With LDA, we obtain for ordered W0.5Mo0.5Te2 (P-6m2) a formation energy of -0.15 eV per atom.
Calculations on Ba2VCrO6 (P4/mmm) with PBEsol yield a formation energy of -2.61 eV per atom.
Calculations on YPb2NbO6 (yttrium lead niobium oxide) (Amm2) with PBEsol yield a formation energy of -2.35 eV per atom.
When KNbO3 (orthorhombic perovskite, Amm2) is measured, the formation enthalpy is -1336 kJ/mol (powder, 298 K, oxide melt solution calorimetry with thermochemical cycle). With PBE, we obtain for KNbO3 (potassium niobium oxide) (Pm-3m) a formation energy of -2.55 eV per atom.
With SevenNet-l3i5 (machine-learned potential), we obtain for TiVMn2B2 (titanium vanadium manganese boride) (Fmm2) a formation energy of -0.52 eV per atom.
Calculations on Mo3WSe3Te5 (Pm) with PBE+D3(BJ) yield a formation energy of -0.30 eV per atom.
Calculations on PbBaGe2O6 (P4/mmm) with PBEsol yield a formation energy of -1.82 eV per atom.
With PBEsol, we obtain for SrHfNi2Sb2 (strontium hafnium nickel antimonide) (R3m) (remark: doubtful: it includes the strain energy of another functional's geometry) a formation energy of -0.65 eV per atom.
With PBEsol, we obtain for ordered Hf0.5Zr0.5O2 (P4/mmm) (remark: doubtful: it includes the strain energy of another functional's geometry) a formation energy of -3.56 eV per atom.
With MACE-MPA-0 (machine-learned potential), we obtain for Mg2CdZnO4 (P4mm) a formation energy of -1.99 eV per atom.
Calculations on GeSiCSn (P3m1) with rSCAN (remark: doubtful: it includes the strain energy of another functional's geometry) yield a formation energy of 0.37 eV per atom.
Calculations on ordered Ge0.5Sn2.5N4 (I-4) with PBEsol (remark: doubtful: it includes the strain energy of another functional's geometry) yield a formation energy of 0.11 eV per atom.